Calculated properties

We ran r2SCAN meta-GGA on ordered Ga1.5Al0.5NP (space group Cmm2) (remark: doubtful: the gap is so narrow that the bands may be crossed or inverted) and found that its computed minimum direct band gap is 0.041 eV. Experimentally, CuGaSe1.5S0.5 (alloy, I-42d) at ambient pressure has a band gap of 1.87 eV (experimental value quoted from Samanta). We ran evGW0@r²SCAN on ordered CuGaSe1.5S0.5 (space group C2) (at 4 GPa) and found that its computed minimum direct band gap is 1.399 eV. We ran HISS+SOC on CsScGeBr6 (space group P312) (+1.5% shear strain between [11-20] and [0001]) and found that its computed minimum direct band gap is 4.295 eV. We ran HSE06 hybrid DFT on TaAgCl6 (space group R-3) (+0.75% biaxial strain in the (0001) plane) and found that its computed minimum direct band gap is 3.367 eV. We ran B1WC on ordered GeS1.5Se0.5 (space group Pm) (-1% biaxial strain in the (100) plane) and found that its computed minimum direct band gap is 1.095 eV. We ran HSE06 hybrid DFT on AlBN2 (space group Pmc21) (-3.6% biaxial strain in the (100) plane) and found that its computed minimum direct band gap is 5.826 eV. We ran WC on CuCdGaS3 (space group Cm) (-3% biaxial strain in the (001) plane) and found that its computed minimum direct band gap is 0.211 eV. When InB4N5 (space group Imm2) is calculated with HSE06 hybrid DFT, the computed minimum direct band gap is 3.528 eV. We ran WC on ScCu2GaO4 (space group P-3m1) (at 4 GPa) and found that its computed minimum direct band gap is 1.644 eV. We ran DFT-LDA on BiBa4Cl5 (space group Immm) and found that its computed minimum direct band gap is 0.992 eV. We ran HSE06 hybrid DFT on ordered Cs1.5K0.5AuP (space group Pm) (on the lattice of Cs3KAg2P2) and found that its computed minimum direct band gap is 1.364 eV. When unstrained CdGeAs2 (I-42d) is measured, the band gap is 0.57 eV. We ran HSE06 hybrid DFT on chalcopyrite CdGeAs2 (+3% uniaxial strain along [110]) and found that its computed minimum direct band gap is 0.370 eV, its strain energy is 6.161 meV/atom and its uniaxial stress (+ tensile, − compressive) is 2.472 GPa.